1. Sc4PtAu2Zn (space group R-3m): HSE06 (remark: doubtful: it includes the strain energy of another functional's geometry) ΔE$_{f}$ -0.89 eV atom⁻¹
2. Zr$_{6}$MnSn$_{2}$ (space group No. 189), $\mathrm{V_{Zr}}^{0}$ defect (14-fold site), supercell of 27 atoms: r²SCAN density of states N(E) averaged over approximately E$_{F}$ ± 0.4 eV 0.917 states/eV per atom
3. stannite Cu2HgGeTe4 (space group I-42m), (100) surface, 9.2 Å film: LDA valence band maximum below the vacuum level 4.98 eV
4. GaAlBN$_{3}$ (space group No. 4), $\mathrm{Si_{B}}$ defect, 1 of 6 replaced: r2SCAN+D3(BJ) (remark: doubtful: it includes the strain energy of another functional's geometry) substitution energy 2.34 eV
5. BeZnCuGaSe$_{4}$ (space group No. 82): HSE06 calculated energy band gap 2.38 eV
6. Ti$_{4}$AuC$_{2}$Sb (space group No. 187): PBEsol (remark: without LO-TO splitting) top zone-centre optical mode 618 cm-1
7. U3Si (space group I4/mcm), (101) surface, 4.8 Å film: HSE06 electron work function 3.58 eV
8. Sn2SSe3 (space group Cm): HLE16 harmonic mean of the directional hole effective masses 0.734 m0
9. Y$_{3}$Sc$_{5}$C$_{2}$N$_{2}$S$_{4}$ (space group No. 8): PET-OMat-S (machine-learned potential) ΔE$_{f}$ -1.62 eV atom⁻¹
10. (1 1 0)-oriented Pb$_{4}$SnSeTe$_{4}$ surface (space group No. 107), thickness t = 6.4 Å: PBEsol calculated energy band gap 0.67 eV
11. CoPtSe$_{4}$, $\mathrm{Se_{Co}}^{0}$ defect in a sheet, supercell of 36 atoms: r²SCAN thickness t measured between outermost atomic centres 2.936 Å, avg. 1NN radial relaxation around the defect (+ outward, − inward) 0.166 Å, largest host-atom relaxation distance 0.186 Å
12. K$_{3}$Ta$_{2}$BiO$_{9}$ (space group No. 164): DD-RSH-CAM calculated largest energy gap near the Fermi level 3.754 eV, calculated gap between the highest occupied and lowest unoccupied levels 3.754 eV
13. Hg$_{2}$Zn$_{4}$SeTe$_{5}$ (space group No. 156), $\mathrm{V_{Te}}^{0}$ defect (site 2 of 5), supercell of 48 atoms: HSE03 calculated largest energy gap near the Fermi level 0.658 eV, calculated gap between the highest occupied and lowest unoccupied levels 0.658 eV
14. (11$\bar{2}$0)-oriented TiAuAl surface (space group No. 194), thickness t = 6.6 Å: LDA density of states N(E) averaged over approximately E$_{F}$ ± 0.2 eV 1.023 states/eV per atom
15. Zr$_{5}$Rh$_{2}$Pt (space group No. 69), $\mathrm{Au_{Rh}}$ defect, 1 of 8 replaced: SOGGA11 density of states N(E) averaged over approximately E$_{F}$ ± 0.4 eV 1.084 states/eV per atom
16. (0 0 1)-oriented SnGe surface (space group No. 51), film thickness: 6.2 Å, termination: H: optPBE-vdW valence band maximum below the vacuum level 5.10 eV
17. Ba$_{2}$Hf$_{3}$O$_{8}$ (space group No. 12), $\mathrm{P_{O}}$ defect (site 1 of 3), 1 of 16 replaced: PBEsol+SOC net spin magnetisation per cell 0.998 μ_B, maximum atom-resolved spin moment 0.311 μ_B, magnitude of the largest atomic orbital magnetic moment 0.004 μ_B
18. HfGe$_{2}$SiO$_{8}$ (space group No. 71): LAK ΔE$_{f}$ -2.55 eV atom⁻¹
19. Mn$_{2}$Fe$_{4}$Ga$_{2}$C (space group No. 123): PBEsol density of states N(E) averaged over approximately E$_{F}$ ± 0.4 eV 0.740 states/eV per atom, spin polarization near the Fermi level -32.23 %, G$_{H}$ 87.66 GPa, VRH-averaged elastic modulus E 228.3 GPa, stiffness matrix element C11 356.4 GPa, stiffness matrix element C12 90.23 GPa
20. Mg2YAg (space group F-43m), (110) surface, 5.0 Å film: r2SCAN+D3(BJ)+SOC (remark: doubtful: it includes the strain energy of another functional's geometry) surface energy 1.11 J/m2
21. URuB$_{4}$ (space group No. 65), $\mathrm{V_{B}}^{0}$ defect (site 2 of 3), supercell of 24 atoms: PBEsol avg. 1NN radial relaxation around the defect (+ outward, − inward) 0.148 Å, largest host-atom relaxation distance 0.151 Å
22. (1 0 0)-oriented BaSrCa$_{2}$Sb$_{2}$O surface (space group No. 107), thickness t = 12.0 Å: LDA electron work function 3.19 eV
23. inverse perovskite Sc$_{3}$InN: r²SCAN cell length a 4.464 Å [observed: a = 4.45 Å (powder)]
24. Ca$_{5}$In (space group No. 123), $\mathrm{Ag_{In}}$ defect, 1 of 4 replaced: mBEEF density of states N(E) averaged over approximately E$_{F}$ ± 0.4 eV 0.837 states/eV per atom